Task: estimate the GGA-PBE result for Cl5KSn2 [#140] (under 2 GPa).
Answer: calculated band gap 2.9 eV

Q: What does GGA-PBE give for TaTiMoP3 [P3m1]?
A: The density of states within about 0.2 eV of the Fermi level is 0.385 states/eV per atom.

Q: What does MACE-MPA-0 (machine-learned potential) give for Cu5Zn [#164] (+2.4% biaxial strain in (11-20), no Poisson relaxation)?
A: The energy relative to the unstrained cell is 11.72 meV/atom and the mean in-plane stress, positive in tension is 5.948 GPa.

Q: What does GGA-PBE give for Ga4Sb2AsP [P-42m]?
A: The volume is 26 Å³ per atom.

Measurements on CCoO3 (R-3c) find a volume of 9.39 Å³/atom (diffraction).
Task: estimate the GGA-PBEsol result for CCoO3 [#167].
Answer: volume 9 Å³ per atom

In experiments on Ru (P63/mmc), the volume is 13.57 Å³/atom (diffraction).
Task: estimate the PET-OMat-S (machine-learned potential) result for Ru [#229].
Answer: volume 14 Å³ per atom

Q: What does non-SCC DFTB (tight binding) give for alpha-quartz O2Si [#154] (ε_[0001] = +1%, uniaxial)?
A: The energy relative to the unstrained cell is 0.255 meV/atom and the uniaxial stress, positive in tension is 0.674 GPa.

Task: estimate the DFT-LDA result for CoIr2NiSi4 [#6] (-1.5% biaxial strain parallel to (001)).
Answer: density of states within about 0.2 eV of the Fermi level 0.301 states/eV per atom

In experiments on unstrained LiNbO3 (R-3), the highest zone-centre phonon is 738 cm⁻¹ (powder, Raman scattering).
Q: What does GGA-PBE give for rhombohedral LiNbO3 [#161] (under uniaxial strain of -1.5% in the [11-20] direction, other dimensions fixed) (remark: without LO-TO splitting)?
A: The highest zone-center phonon is 863 cm⁻¹.

As measured, PW (Pnma) has a volume of 14.39 Å³/atom (diffraction).
Task: estimate the GGA-PBE result for PW [#225].
Answer: volume 15 Å³ per atom

When unstrained N4Si3 (P31c) is measured, the volume is 10.49 Å³/atom (diffraction).
Task: estimate the SevenNet-0 (machine-learned potential) result for alpha-N4Si3 (ε_[1-100] = -3%, uniaxial).
Answer: volume 11 Å³ per atom

Experimentally, NTa (phase not stated) has a formation enthalpy of -58.2 kcal/mol, or -1.26 eV/atom (298 K).
Task: estimate the PET-OMat-S (machine-learned potential) result for NTa [#194].
Answer: formation energy -1.0 eV per atom

In experiments on BrTl (Pm-3m), the volume is 31.52 Å³/atom (diffraction).
Task: estimate the GGA-PBEsol result for CsCl-type BrTl [#221].
Answer: volume 30 Å³ per atom

Q: What does GGA-PBEsol give for shandite Ni3S2Sn2 (+1% biaxial strain in (10-10), no Poisson relaxation)?
A: The mean distance to the nearest neighbour is 2.322 Å, the shortest distance from Sn to its first shell of neighbours is 2.696 Å and the longest distance from Sn to its first shell of neighbours is 2.897 Å.

Q: What does SevenNet-l3i5 (machine-learned potential) give for O6PbRu2Sr [#121]?
A: The volume is 13 Å³ per atom.

Q: What does PET-MAD-S 1.6 (machine-learned potential) give for S3SeZn4 [#156] (ε_[0001] = -1%, uniaxial)?
A: The volume is 20 Å³ per atom.

Experiment gives unstrained HfO2 (phase not stated) a smallest direct gap of 5.9 eV.
Q: What does HSE06@PBE give for ferroelectric orthorhombic HfO2 (under uniaxial strain of +1.6% in the [010] direction, other dimensions fixed)?
A: The calculated smallest direct gap is 6.605 eV.

Measurements on F3Fe (R-3c) find an ordered moment of 4.45 μB (rhombohedral, for Fe, neutron diffraction).
Q: What does r²SCAN give for rhombohedral F3Fe [#167] (remark: not the ground state)?
A: The largest spin moment on one atom is 4.328 μB.

Task: estimate the PBE+U result for CoGa3Gd8 [#186].
Answer: magnetic moment 4.8 μB per atom

Q: What does GGA-PBE give for N8Si3Zr3 [#146]?
A: The electron effective mass is 1.07 electron masses.

Task: estimate the DFT-LDA result for Cl6NiSn [#146] (lattice parameters set to NiSnBr6 values).
Answer: largest spin moment on one atom 1.433 μB

Task: estimate the PET-OMat-S (machine-learned potential) result for HgMg2SeTe2 [I-4m2].
Answer: lowest optical phonon at the zone centre (negative if imaginary) 30.54 cm⁻¹

Q: What does PW91 give for Pd2CuIn [P3m1] (remark: doubtful)?
A: The density of states within about 0.4 eV of the Fermi level is 0.743 states/eV per atom.

Task: estimate the GGA-PBE result for GeO4Ti [#65].
Answer: volume 10 Å³ per atom